Computed values

formula & space group & case & method & remark & result & experiment \\
\hline
ordered InSe₀.₆₂₅S₀.₃₇₅ & Cm, no. 8 & - & PBE+D3(BJ) & - & effective mass of electrons 0.09 m₀ & - \\
Al₃Ga₃P₅As & P1, no. 1 & substitutional zinc on the aluminum site (next to 2 As and 2 P), 1-in-6 replacement & r2SCAN & doubtful: it includes the strain energy of another functional's geometry & substitution energy 1.4 eV & - \\
MgO & Fm-3m & (110) surface, 7.5 Å film & PBEsol & - & theoretical Eg^dir 1.834 eV & bulk MgO (Fm-3m): band gap 7.8 eV (direct) \\
ZnMn2S4 & Fd-3m & - & PBEsol & - & magnetization M 0.6 μ_B/atom & - \\
Mg2CdZnO4 & P3m1 & (11-20) surface, 4.9 Å film & PBE0@PBE & - & theoretical Eg^dir 4.184 eV & - \\
Ni2B & I4/mcm & (100) surface, 4.9 Å film & PBEsol & - & surface energy 3.0 J/m² & - \\
Sn₂TiS₂Se₄ & P3m1, no. 156 & - & PET-OMat-S+D3(BJ) (machine-learned potential) & - & G_Hill 21.25 GPa; VRH Young's modulus 53.46 GPa; elastic stiffness coefficient c11 109.4 GPa; elastic stiffness coefficient c12 29.00 GPa; elastic stiffness coefficient c13 16.25 GPa; elastic stiffness coefficient c33 37.52 GPa & - \\
TaKRb₂O₈ & I-42m, no. 121 & neutral missing rubidium atom, supercell size: 24 atoms & HSE06 & - & theoretical maximum gap around the Fermi energy 4.680 eV; theoretical HOMO-LUMO gap 0.000 eV; net spin magnetisation per cell 1 Bohr magnetons; largest local magnetic moment (spin contribution) 0.127 Bohr magnetons & - \\
GaTlTe₂ & I4/mcm, no. 140 & - & PBE & - & B0 21 GPa & - \\
FeVSb & F-43m, no. 216 & - & PBE & - & theoretical Eg^dir 0.939 eV & - \\
zincblende ZnTe(110) & - & 8.7 Å slab & HSEsol & - & CBM depth below vacuum 3.3 eV & ZnTe (F-43m): electron affinity 3.53 eV \\
NiPtSi₂(110) & P4mm, no. 99 & 4.6 Å slab & LDA & doubtful: the cells may differ in a second way, such as a distortion that only some of them made, so their differences needn't come from the stated change & DOS within ~0.2 eV of EF 0.236 states/eV per atom & - \\
HfSrP₂ & R-3m, no. 166 & - & r2SCAN & - & DOS within ~0.4 eV of EF 0.114 states/eV per atom & - \\
NbBiC₂ & R3m, no. 160 & two-dimensional (2D) nanosheet, 2 ML & r²SCAN+rVV10 & doubtful & work function φ 5.9 eV & - \\
β-SbO₂ & - & - & PBE & doubtful: it includes the strain energy of another functional's geometry & E_f -1.3 eV/atom & Sb2O4 (cervantite, Pna21): formation enthalpy -907.5 kJ/mol (298.15 K) \\
In3Al2GaP3As3 & Cm & (010) surface, 18.4 Å film & LDA & doubtful: it includes the strain energy of another functional's geometry & surface energy 0.8 J/m² & - \\
SnIn₄GeSi₂O₁₄ & Cm, no. 8 & - & SevenNet-l3i5 (machine-learned potential) & - & G_Hill 45.27 GPa; VRH Young's modulus 119.7 GPa; maximum zone-centre vibrational frequency of the computational cell 1030 cm^-1; mixing enthalpy with respect to Cm In₂GeSiO₇ and Cm In₂SnSiO₇ 8.985 meV atom⁻¹; Poisson's ratio νH in the Hill approximation 0.322; polycrystalline P-wave velocity 5.720 km/s & - \\
MoP & P-6m2 & (11-20) surface, 4.9 Å film & SevenNet-0 (machine-learned potential) & - & surface energy 1.5 J/m² & - \\
Sn₂Pb₂S₃Se & P1, no. 1 & - & PBEsol & - & cell parameter a 4.144 Å; cell length b 7.174 Å; c-axis lattice parameter 7.184 Å & - \\
Nb5V2 & C2/m & (100) surface, 9.3 Å film & PBEsol & - & mean nearest-neighbour distance 2.545 Å; slab thickness d between the centres of the outermost atoms 7.959 Å; min. internuclear distance 2.369 Å & - \\
In₃PAs₂(100) & Imm2, no. 44 & 8.5 Å slab & PBEsol & - & theoretical bandgap 1.0 eV & bulk In3PAs2 (alloy, F-43m): band gap 0.7 eV (0 K, transmission edge and photoluminescence) \\
GeSi₂N₄ & Pm, no. 6 & neutral missing nitrogen atom (site 4 of 8), 28-atom supercell, elemental reference states & PET-OMat-S+D3(BJ) (machine-learned potential) & - & E_f 5.2 eV & - \\
Al₄Y₃LaO₁₂ & Im-3m, no. 229 & - & PBE & - & effective mass of electrons 0.48 m₀ & - \\
WP2 & Cmc21 & - & SevenNet-l3i5 (machine-learned potential) & - & E_f -0.4 eV/atom & - \\
YLuO₂F₂ & R3m, no. 160 & substitutional selenium on the fluorine site (next to 3 F, 1 Lu, 3 O and 3 Y), 1-in-8 replacement & PBEsol & - & net spin magnetisation per cell 1 Bohr magnetons; largest local magnetic moment (spin contribution) 0.555 Bohr magnetons & - \\
ordered Si₀.₅Ge₀.₅C(100) & P-4m2, no. 115 & 4.7 Å layer with hydrogen surface passivation & SCAN & doubtful: it includes the strain energy of another functional's geometry & γ (relative to bulk and molecular H₂) -0.223 J/m² & - \\
Sr2MnO4 & I4/mmm & - & WC & - & largest local magnetic moment (spin contribution) 2.552 Bohr magnetons & ordered moment 2.42 μB (K2NiF4 type, for Mn, along c, neutron diffraction) \\
LiNiP2O7 & C2 & neutral P vacancy, 33-atom cell, from the pure elements & r2SCAN & - & E_f 10.8 eV & - \\
ordered CsI₀.₅Br₀.₅ & P4/mmm, no. 123 & - & PET-OMat-S (machine-learned potential) & - & B0 9 GPa & - \\
Cd₂AsI & R3m, no. 160 & neutral cadmium-on-arsenic antisite defect, supercell size: 28 atoms & PBEsol & - & mean outward relaxation of the nearest neighbours around the defect -0.222 Å; largest host-atom relaxation distance 0.766 Å & - \\
Al₂GaScO₆ & R3, no. 146 & - & SevenNet-l3i5 (machine-learned potential) & - & G_Hill 95.11 GPa; VRH Young's modulus 246.2 GPa; elastic stiffness coefficient c11 359.9 GPa; elastic stiffness coefficient c12 157.5 GPa; elastic stiffness coefficient c13 111.2 GPa; elastic stiffness coefficient c33 324.0 GPa & - \\
AlSe & P-6m2, no. 187 & substitutional phosphorus on the selenium site (site 2 of 2), 1-in-16 replacement & r²SCAN+rVV10 & - & net spin magnetisation per cell 1 Bohr magnetons; largest local magnetic moment (spin contribution) 0.183 Bohr magnetons & - \\